According to revPBE, antiferroelectric orthorhombic NaNbO3 (No. 57) has a lattice constant a of 5.638 Å, a lattice constant b of 5.723 Å and a lattice constant c of 15.674 Å. In the lab, NaNbO3 (Pbcm) shows a = 5.501, b = 5.562, c = 15.537 Å (diffraction, on the paper's own axes).

At the rVV10 level, orthorhombic perovskite NdGaO3 shows a lattice constant a of 5.646 Å, a lattice constant b of 7.837 Å and a lattice constant c of 5.503 Å. Experimentally, NdGaO3 (Pnma) has a = 5.498 Å (295 K, X-ray Bond method, on the paper's own axes).